fct CoPt, under 6 GPa pressure / GGA-PBEsol / lattice constant a: 2.640 Å / lattice constant c: 3.623 Å / density: 16.70 g/cm³ / mean distance to the nearest neighbour: 2.601 Å / shortest distance from Pt to its first shell of neighbours: 2.601 Å / longest distance from Pt to its first shell of neighbours: 2.640 Å; vs experiment: CoPt (P4/mmm) at ambient pressure: a = 2.691, c = 3.684 Å (diffraction); CoPt (phase not stated) at ambient pressure: density 15.7 g/cm³ (X-ray density)
TiSiO₄ (No. 3), -2.4% strain applied along the [010] axis / r2SCAN meta-GGA / lattice constant a: 5.262 Å / lattice constant b: 9.229 Å / lattice constant c: 5.901 Å / density: 2.433 g/cm³ / mean distance to the nearest neighbour: 1.683 Å / shortest distance from O to its first shell of neighbours: 1.614 Å
stannite Cu₂CdSnSe₄ (No. 121), +2% strain applied along the [110] axis / r2SCAN meta-GGA / lattice constant a: 5.916 Å / lattice constant c: 11.31 Å / density: 5.655 g/cm³ / mean distance to the nearest neighbour: 2.477 Å / shortest distance from Sn to its first shell of neighbours: 2.583 Å / longest distance from Sn to its first shell of neighbours: 2.591 Å; vs experiment: unstrained Cu2CdSnSe4 (I-42m): a = 5.834, c = 11.404 Å (experimental column); unstrained Cu2CdSnSe4 (tetragonal, I-42m): density 5.76 g/cm³
Hf₈Al₄CN₃ (No. 164), ε_biax = +3% in the (0001) plane / GGA-PBEsol / lattice constant a: 3.282 Å / lattice constant c: 27.80 Å / density: 10.18 g/cm³ / mean distance to the nearest neighbour: 2.424 Å / shortest distance from Hf to its first shell of neighbours: 2.247 Å / longest distance from Hf to its first shell of neighbours: 2.262 Å
Ta3NbS8 (Pmm2), -1% biaxial strain in the (010) plane / PBE+D3(BJ) / lattice constant a: 3.265 Å / lattice constant b: 11.70 Å / lattice constant c: 5.665 Å / density: 6.848 g/cm³ / mean distance to the nearest neighbour: 2.456 Å / shortest distance from Ta to its first shell of neighbours: 2.449 Å
Li₂TaNbSe₆ (No. 83) / GGA-PBEsol / lattice constant a: 6.673 Å / lattice constant c: 5.005 Å / density: 5.673 g/cm³ / mean distance to the nearest neighbour: 2.591 Å
ZnSnPbBr₆ (No. 149), under 8 GPa pressure / GGA-PBEsol / lattice constant a: 6.583 Å / lattice constant c: 6.184 Å / density: 6.229 g/cm³ / mean distance to the nearest neighbour: 2.574 Å / mean distance from the Zn site to its 6 nearest neighbours: 2.495 Å
rutile VO₂ (No. 136), ε_biax = -1.2% in the (001) plane / GGA-PBE / lattice constant a: 4.531 Å / lattice constant c: 2.864 Å / density: 4.686 g/cm³ / mean distance to the nearest neighbour: 1.921 Å / shortest distance from O to its first shell of neighbours: 1.921 Å / longest distance from O to its first shell of neighbours: 1.922 Å; vs experiment: unstrained VO2 (rutile, P42/mnm): a = 4.55, c = 2.86 Å (high-temperature phase, above 68 C); unstrained VO2 (tetragonal, P42/mnm): density 4.65 g/cm³ (theoretical density)
palmierite-type Sr₃V₂O₈ / GGA-PBEsol / lattice constant a: 5.582 Å / lattice constant c: 20.05 Å / density: 4.537 g/cm³ / mean distance to the nearest neighbour: 1.883 Å / shortest distance from V to its first shell of neighbours: 1.696 Å / longest distance from V to its first shell of neighbours: 1.716 Å; vs experiment: a = 5.62, c = 20.113 Å (powder, 295 K, X-ray diffraction)
MnZnO2 (P3m1), -1.5% biaxial strain in the (0001) plane / GGA-PBEsol / lattice constant a: 3.240 Å / lattice constant c: 5.418 Å / density: 5.134 g/cm³ / mean distance to the nearest neighbour: 1.982 Å / shortest distance from Mn to its first shell of neighbours: 2.012 Å / longest distance from Mn to its first shell of neighbours: 2.025 Å
Ti₂Mo₂CN (No. 119) / GGA-PBEsol / lattice constant a: 4.200 Å / lattice constant c: 8.424 Å / density: 7.010 g/cm³ / mean distance to the nearest neighbour: 2.015 Å
Sn2GeTe3 (P-3m1) / GGA-PBEsol / lattice constant a: 4.336 Å / lattice constant c: 10.72 Å / density: 6.592 g/cm³ / mean distance to the nearest neighbour: 3.051 Å / shortest distance from Ge to its first shell of neighbours: 2.978 Å / longest distance from Ge to its first shell of neighbours: 2.978 Å
Hf₃TiO₈ (No. 215) / GGA-PBE / lattice constant a: 5.069 Å / density: 9.068 g/cm³ / mean distance to the nearest neighbour: 2.004 Å
NdNiB₂ (No. 62) / GGA-PBE / lattice constant a: 6.097 Å / lattice constant b: 5.340 Å / lattice constant c: 6.237 Å
WSnS₂Te₂ (No. 44), ε_biax = +0.5% in the (100) plane / GGA-PBEsol / lattice constant a: 7.007 Å / lattice constant b: 8.340 Å / lattice constant c: 11.43 Å / density: 6.185 g/cm³ / mean distance to the nearest neighbour: 2.554 Å / shortest distance from Sn to its first shell of neighbours: 2.628 Å
GeSi3 (Fmm2), -1% biaxial strain in the (100) plane / GGA-PBE / lattice constant a: 3.932 Å / lattice constant b: 9.437 Å / lattice constant c: 9.552 Å / density: 2.940 g/cm³ / mean distance to the nearest neighbour: 2.374 Å / shortest distance from Ge to its first shell of neighbours: 2.401 Å
La₃NbO₇ (No. 63) / GGA-PBE / lattice constant a: 11.19 Å / lattice constant b: 7.626 Å / lattice constant c: 7.825 Å / density: 6.183 g/cm³ / mean distance to the nearest neighbour: 2.168 Å; vs experiment: a = 11.167, b = 7.629, c = 7.753 Å (diffraction, on the paper's own axes)
InGaO₃ (No. 140), under 9 GPa pressure / GGA-PBE / lattice constant a: 5.388 Å / lattice constant c: 7.358 Å / density: 7.230 g/cm³ / mean distance to the nearest neighbour: 1.986 Å
W3Mo5N8 (P-3m1), -2% uniaxial strain along [1-100] / r2SCAN meta-GGA / lattice constant a: 2.811 Å / lattice constant c: 23.07 Å / density: 11.88 g/cm³ / mean distance to the nearest neighbour: 2.142 Å / shortest distance from W to its first shell of neighbours: 2.110 Å / longest distance from W to its first shell of neighbours: 2.242 Å
Ti4CN3 (Pmmm), +3% biaxial strain in the (001) plane / GGA-PBEsol / lattice constant a: 3.079 Å / lattice constant b: 4.344 Å / lattice constant c: 5.884 Å / density: 5.180 g/cm³ / mean distance to the nearest neighbour: 2.125 Å / shortest distance from Ti to its first shell of neighbours: 2.119 Å
In₃Al₂As₅ (No. 8), ε_biax = +1.5% in the (001) plane / r2SCAN meta-GGA / lattice constant a: 14.09 Å / lattice constant b: 4.252 Å / lattice constant c: 10.26 Å / density: 4.846 g/cm³ / mean distance to the nearest neighbour: 2.540 Å / shortest distance from In to its first shell of neighbours: 2.629 Å
In₃AlN₄ (No. 156) / GGA-PBEsol / lattice constant a: 3.424 Å / lattice constant c: 11.19 Å / density: 6.249 g/cm³ / mean distance to the nearest neighbour: 2.050 Å
KCdCO3F (P-6m2) / r2SCAN meta-GGA / lattice constant a: 5.052 Å / lattice constant c: 4.436 Å / density: 3.904 g/cm³ / mean distance to the nearest neighbour: 1.763 Å; vs experiment: a = 5.132, c = 4.432 Å (293 K, diffraction)
Ti₂S₃Se (No. 156), ε_biax = +1.5% in the (0001) plane / rev-vdW-DF2 / lattice constant a: 3.466 Å / lattice constant c: 11.43 Å / density: 3.783 g/cm³ / mean distance to the nearest neighbour: 2.451 Å / shortest distance from Ti to its first shell of neighbours: 2.409 Å / longest distance from Ti to its first shell of neighbours: 2.572 Å
NiTi₂S₂Se₂ (No. 8), -2% strain applied along the [100] axis / GGA-PBEsol / lattice constant a: 12.56 Å / lattice constant b: 3.434 Å / lattice constant c: 5.918 Å / density: 5.487 g/cm³ / mean distance to the nearest neighbour: 2.381 Å / shortest distance from S to its first shell of neighbours: 2.285 Å
Nb₂Mo₂S₅Se₃ (No. 156), ε_biax = +2.4% in the (0001) plane / r2SCAN+D3(BJ) / lattice constant a: 3.371 Å / lattice constant c: 24.81 Å / density: 5.271 g/cm³ / mean distance to the nearest neighbour: 2.498 Å / shortest distance from S to its first shell of neighbours: 2.453 Å / longest distance from S to its first shell of neighbours: 2.461 Å
yuanjiangite (AuSn), under 1 GPa pressure / GGA-PBEsol / lattice constant a: 4.319 Å / lattice constant c: 5.524 Å / density: 11.75 g/cm³ / mean distance to the nearest neighbour: 2.806 Å / shortest distance from Au to its first shell of neighbours: 2.762 Å / longest distance from Au to its first shell of neighbours: 2.850 Å; vs experiment: AuSn (NiAs (B8) type, P63/mmc) at ambient pressure: a = 4.323, c = 5.523 Å (powder, X-ray diffraction); AuSn (NiAs type, P63/mmc) at ambient pressure: density 11.6 g/cm³
Fe₃CoB₄ (No. 6), +1.5% strain applied along the [010] axis / GGA-PBE / lattice constant a: 3.957 Å / lattice constant b: 3.015 Å / lattice constant c: 5.328 Å / density: 7.047 g/cm³ / mean distance to the nearest neighbour: 1.964 Å / shortest distance from Co to its first shell of neighbours: 2.094 Å
ZrNiSi₂ (No. 31), ε_biax = -1.5% in the (010) plane / GGA-PBEsol / lattice constant a: 3.787 Å / lattice constant b: 5.732 Å / lattice constant c: 5.102 Å / density: 6.179 g/cm³ / mean distance to the nearest neighbour: 2.428 Å / shortest distance from Ni to its first shell of neighbours: 2.337 Å
Pd₂Se₃S (No. 4), +1% strain applied along the [010] axis / rev-vdW-DF2 / lattice constant a: 5.786 Å / lattice constant b: 5.933 Å / lattice constant c: 7.276 Å / density: 6.406 g/cm³ / mean distance to the nearest neighbour: 2.361 Å / shortest distance from S to its first shell of neighbours: 2.281 Å
zinc-blende InP / GGA-PBEsol / lattice constant a: 5.874 Å / density: 4.779 g/cm³ / mean distance to the nearest neighbour: 2.543 Å; vs experiment: a = 5.869 Å (sphalerite, 298 K), density 4.81 g/cm³
HfPdSi (No. 62), under 5 GPa pressure / GGA-PBE / lattice constant a: 6.534 Å / lattice constant b: 3.857 Å / lattice constant c: 7.547 Å / density: 10.93 g/cm³ / mean distance to the nearest neighbour: 2.554 Å / shortest distance from Pd to its first shell of neighbours: 2.472 Å; vs experiment: HfPdSi (Pnma): a = 6.57, b = 3.874, c = 7.565 Å (diffraction, on the paper's own axes)